At the rev-vdW-DF2 level, rhombohedral BN shows a calculated largest eigenvalue gap in the neighborhood of the Fermi level of 4.053 eV and a calculated highest occupied to lowest unoccupied eigenvalue gap of 4.053 eV. Experiment gives it an optical gap of 5.95 eV (3-layer polytype, 8 K, micro-photoluminescence).
At the HSE06@PBE level, monoclinic LaYTa2O8 (P2) shows a calculated largest eigenvalue gap in the neighborhood of the Fermi level of 5.863 eV and a calculated highest occupied to lowest unoccupied eigenvalue gap of 5.863 eV.
At the HSE06@PBE level, GaAl5N6 (P3m1) shows a calculated largest eigenvalue gap in the neighborhood of the Fermi level of 4.850 eV and a calculated highest occupied to lowest unoccupied eigenvalue gap of 4.850 eV.
According to PBE0, trigonal ScInAlN3 (P-3m1) has a calculated largest eigenvalue gap in the neighborhood of the Fermi level of 3.640 eV and a calculated highest occupied to lowest unoccupied eigenvalue gap of 3.640 eV.